Calculated properties

| crystal | space group | system | functional | result | experiment |
|---|---|---|---|---|---|
| Mg2AsN3 | Cmc21 | - | hybrid DFT (HSE06) | unit cell dimension a 9.924 Å; unit cell dimension b 5.738 Å; length of lattice vector c 5.027 Å; mass per unit volume 3.841 g/cc; mean nearest-neighbour distance 1.872 Å | - |
| TiVWCo9 | R3m | - | DFT (r2SCAN) | unit cell dimension a 5.002 Å; length of lattice vector c 18.23 Å; mass per unit volume 10.26 g/cc; mean nearest-neighbour distance 2.438 Å; shortest W nearest-neighbour distance 2.498 Å; longest center-to-vertex distance in the W coordination polyhedron 2.542 Å | - |
| NaBeAs | P4/nmm | - | hybrid DFT (HSE06) | unit cell dimension a 3.879 Å; length of lattice vector c 6.856 Å; mass per unit volume 3.442 g/cc; mean nearest-neighbour distance 2.548 Å | NaBeAs (Ni2In type, P63/mmc): density = 3.16 g/cm³ (directly measured density) |
| InGaWO6 | P-31c | - | DFT (r2SCAN) | unit cell dimension a 5.080 Å; length of lattice vector c 9.219 Å; mass per unit volume 7.486 g/cc; mean nearest-neighbour distance 1.961 Å | - |
| CrPt5 | P4/mmm | - | DFT (PBEsol) | unit cell dimension a 2.709 Å; length of lattice vector c 11.78 Å; mass per unit volume 19.73 g/cc; mean nearest-neighbour distance 2.657 Å | - |
| Ca4Zr3O10 | I4/mmm | - | hybrid DFT (HSE06) | unit cell dimension a 4.103 Å; length of lattice vector c 28.33 Å; mass per unit volume 4.135 g/cc; mean nearest-neighbour distance 2.159 Å; shortest O nearest-neighbour distance 2.038 Å; longest center-to-vertex distance in the O coordination polyhedron 2.182 Å | - |
| MgLaZn2In | F222 | I-4m2 order | DFT (PBEsol) | unit cell dimension a 6.175 Å; unit cell dimension b 6.191 Å; length of lattice vector c 11.43 Å; mass per unit volume 6.217 g/cc; mean nearest-neighbour distance 2.724 Å | - |
| SnPtS2Te2 | P2/m | - | rev-vdW-DF2 | unit cell dimension a 5.749 Å; unit cell dimension b 3.931 Å; length of lattice vector c 6.668 Å; mass per unit volume 7.009 g/cc; mean nearest-neighbour distance 2.558 Å; β angle of the conventional unit cell 95.52 deg | - |
| ZrTa3C4 | C2/m | +0.8% uniaxial strain along [100] | DFT (r2SCAN) | unit cell dimension a 10.70 Å; unit cell dimension b 3.187 Å; length of lattice vector c 5.532 Å; mass per unit volume 12.20 g/cc; mean nearest-neighbour distance 2.237 Å; shortest Zr nearest-neighbour distance 2.305 Å | - |
| V3WP4O20 | P2 | - | PBE+U | unit cell dimension a 6.219 Å; unit cell dimension b 4.507 Å; length of lattice vector c 12.45 Å; β angle of the conventional unit cell 90.00 deg | - |
| cyclododecasulfur (S) | - | - | r2SCAN+D3(BJ) | unit cell dimension a 4.629 Å; unit cell dimension b 9.108 Å; length of lattice vector c 14.53 Å; mass per unit volume 2.085 g/cc; mean nearest-neighbour distance 2.050 Å | a = 4.725, b = 9.104, c = 14.532 Å (diffraction, on the paper's own axes), density = 2.02 g/cm³ (cyclododecasulfur (S12), orthorhombic, single crystal, X-ray) |
| Hf3PdCoCuAl3 | P-6 | - | DFT (r2SCAN) | unit cell dimension a 7.051 Å; length of lattice vector c 3.365 Å; mass per unit volume 9.689 g/cc; mean nearest-neighbour distance 2.556 Å | - |
| Fe2CoNiGe8 | Immm | +1.6% biaxial strain in the (010) plane | DFT (PBEsol) | unit cell dimension a 6.179 Å; unit cell dimension b 8.023 Å; length of lattice vector c 8.183 Å; mass per unit volume 6.635 g/cc; mean nearest-neighbour distance 2.301 Å; shortest Ni nearest-neighbour distance 2.292 Å | - |
| Ba2Zn2PBiO | Cm | - | DFT (r2SCAN) | unit cell dimension a 12.52 Å; unit cell dimension b 4.227 Å; length of lattice vector c 7.694 Å; mass per unit volume 6.412 g/cc; mean nearest-neighbour distance 2.437 Å; β angle of the conventional unit cell 122.7 deg | - |
| CoAu5 | P4/mmm | -0.75% biaxial strain in the (001) plane | DFT (PBEsol) | unit cell dimension a 2.818 Å; length of lattice vector c 12.03 Å; mass per unit volume 18.14 g/cc; mean nearest-neighbour distance 2.737 Å; shortest Au nearest-neighbour distance 2.656 Å; longest center-to-vertex distance in the Au coordination polyhedron 2.923 Å | - |
| Cs2NaNF6 | Fm-3m | at 9 GPa | hybrid DFT (HSE06) | unit cell dimension a 8.190 Å; mass per unit volume 5.040 g/cc; mean nearest-neighbour distance 2.065 Å; shortest Cs nearest-neighbour distance 2.907 Å; longest center-to-vertex distance in the Cs coordination polyhedron 2.907 Å; (V − V0)/V0 -14.21 % | - |